Computed values

Zr3RuZn2 (space group P4/mmm) was studied in PET-OMAD-S (machine-learned potential), where its C44 equals 58.69 GPa, its Voigt-Reuss-Hill Poisson ratio ν_VRH equals 0.346, its speed of sound (longitudinal, polycrystalline) equals 4.813 km/s, its S-wave velocity of the polycrystalline material equals 2.338 km/s and its θ_D from elastic constants equals 301.1 K.

Within OFR2, Mn substituting for Zr in rock-salt ZrC (space group Fm-3m) (1 in 16) is found to have a substitution energy of 3.7 eV.

Pd4Ni (space group I4/mmm) was studied in vdW-DF-cx, where its average DOS within approximately ±0.2 eV of the Fermi level equals 1.756 states/eV per atom, its spin polarization around the Fermi energy equals -36.74 % and its max. atomic spin moment m_s equals 0.842 μB.

MgZnV2O6 (space group No. 38) was studied in DFT (PBEsol), where its isotropic shear modulus μ (Hill approximation) equals 31.74 GPa, its Young's modulus E in the Hill approximation equals 87.72 GPa, its highest Γ-point phonon frequency of the simulation cell equals 986.8 cm⁻¹, its max. atomic spin moment m_s equals 1.007 μB, its mixing enthalpy with respect to Cmcm MgVO3 and Cmcm ZnVO3 equals -0.769 meV/atom and its Voigt-Reuss-Hill Poisson ratio ν_VRH equals 0.382.

Within r2SCAN meta-GGA, the (100) face of YRuZn2 (space group No. 139) (6.0 Å film) is found to have a WF of 4.2 eV.

Within MS-B86bl, Cd_Te^0 (next to 4 Cd and 2 Sn) in CdSn4Te5 (space group No. 139) (50-atom cell, from the pure elements) (remark: doubtful: it includes the strain energy of another functional's geometry) is found to have an E_f of 1.6 eV.

Within TASK, the (110) face of Mg3Gd (space group No. 225) (7.7 Å film) (remark: not the ground state; doubtful) is found to have an average DOS within approximately ±0.2 eV of the Fermi level of 0.501 states/eV per atom.

The (11-20) face of MgCd4Se2Te3 (space group No. 160) (4.5 Å film) was studied in DFT-LDA, where its E_vac − E_CBM equals 3.5 eV.

CdHgZn3Te5 (space group No. 8) was studied in HLE16, where its average electron effective mass equals 0.12 mₑ.

Within HSE06 hybrid DFT, the (100) surface of BaAu4As2 (space group C2/m) (4.0 Å film) (remark: doubtful) is found to have a WF of 3.8 eV.

Within r²SCAN+D3(BJ)-ATM, ordered CaMg0.5Zn1.5 (space group No. 194) is found to have an average DOS within approximately ±0.4 eV of the Fermi level of 0.501 states/eV per atom.

Zr6Ni2Si5Ge (space group No. 1) (far pair) was studied in r2SCAN meta-GGA (remark: doubtful: the reference from which the result counts may be unsound), where its pair interaction energy E_int (negative values indicate attraction) equals -0.003 eV.

The (100) face of ordered Hg0.6Zn0.4Te (space group No. 44) (4.5 Å film) was studied in HSE06 hybrid DFT, where its γ_surf equals 0.1 J m⁻².

IrCo2Ga (space group No. 216) was studied in optPBE-vdW, where its average DOS within approximately ±0.4 eV of the Fermi level equals 1.044 states/eV per atom, its spin polarization around the Fermi energy equals -58.22 % and its max. atomic spin moment m_s equals 1.612 μB.

Within DFT (PBEsol), the (110) face of Cs3Au2Br (space group No. 123) (5.9 Å film) is found to have a γ_surf of 0.2 J m⁻².

Within r2SCAN meta-GGA, V_H^0 in Sr2AlO3H (space group No. 107) (35-atom cell) is found to have a mean radial displacement of the defect's first coordination shell (positive outward) of 0.004 Å and a largest displacement magnitude among host-lattice atoms of 0.017 Å.

Within r2SCAN meta-GGA, Zn_Co (next to 4 Co and 8 Ni) in Co3Ni8 (space group No. 12) (11.1% Zn) is found to have an a-axis length of 7.854 Å, a b lattice parameter of 3.477 Å, a unit cell dimension c of 8.848 Å, a ⟨d⟩ from the doped site to its 12 NNs of 2.495 Å and a ΔV/V (per-atom volumes) of 0.534 %.

A neutral Ca-on-Rh antisite in CaRh3O4 (space group Pm-3n) (32-atom cell) was studied in DFT-LDA, where its average DOS within approximately ±0.4 eV of the Fermi level equals 0.823 states/eV per atom.

Within HISS, P_N (site 7 of 7) in V2W6CN7 (space group No. 156) (4.76% P) is found to have an average DOS within approximately ±0.4 eV of the Fermi level of 0.328 states/eV per atom.

Zr2InN (space group No. 166) was studied in r2SCAN meta-GGA, where its average DOS within approximately ±0.2 eV of the Fermi level equals 0.432 states/eV per atom and its avg. Fermi velocity v_F equals 4.000 10⁵ m/s.

The (100) face of Ag2CuSbSe4 (space group No. 121) (8.6 Å film) was studied in DFT (PBEsol), where its γ_surf equals 0.5 J m⁻².

The (11-20) face of CrV2MoN4 (space group No. 156) (6.8 Å film) was studied in BEEF-vdW, where its average DOS within approximately ±0.2 eV of the Fermi level equals 0.706 states/eV per atom.

V_O^0 (site 4 of 5) in V2O5 (vanadia) (space group No. 9) (28-atom cell, V-rich) was studied in SCAN+rVV10 (remark: doubtful: it includes the strain energy of another functional's geometry), where its E_f equals -0.1 eV.

In substituting for Tl in TlPdF3 (space group Pm-3m) (1 in 8) was studied in PBEsol+DMFT, where its highest long-lived on-site d-electron moment in the paramagnetic (PM) phase equals 1.821 μB and its maximum equal-time d-shell moment equals 1.866 μB.

Within optB88-vdW, the (100) face of Cd2ZnSeTe2 (space group No. 119) (8.8 Å film) is found to have a calculated band gap of 1.3 eV.

V_Te^0 (3-fold site) in a sheet of Sb2Te5 (35-atom cell) was studied in HSE06 hybrid DFT (remark: doubtful), where its E_vac − E_VBM equals 5.0 eV.

The (110) face of thortveitite-type cobalt pyroarsenate (14.9 Å film) was studied in HSE06 hybrid DFT, where its avg. NN distance r_NN equals 1.745 Å, its z_max − z_min of the slab's atomic positions equals 14.64 Å and its shortest nearest-neighbor distance equals 1.662 Å.

Cl_O (2-fold site) in CaP2O4H4 (space group No. 15) (1 in 16) was studied in rVV10, where its total spin moment per cell equals 1 μB and its max. atomic spin moment m_s equals 0.178 μB.

A 2D slab of RuSe2 (ruthenium diselenide) (space group No. 12) (1 layer) was studied in rVV10, where its calculated band gap equals 0.7 eV. When bulk RuSe2 (Pa-3) is measured, the band gap is 0.76 eV (single crystal, optical absorption).

The (10-11) face of Rh4Co (space group No. 166) (6.9 Å film) was studied in BEEF-vdW, where its average DOS within approximately ±0.2 eV of the Fermi level equals 1.632 states/eV per atom, its spin polarization around the Fermi energy equals -2.23 % and its max. atomic spin moment m_s equals 1.802 μB.

Within DFT (PBEsol), the (010) face of double perovskite LiLa2NbO6 (8.6 Å film) is found to have an E_vac − E_CBM of 2.3 eV.

Within HSE06 hybrid DFT, the (110) face of Ta4CoAl (space group No. 124) (8.8 Å film) is found to have a calculated band gap of 0.0 eV.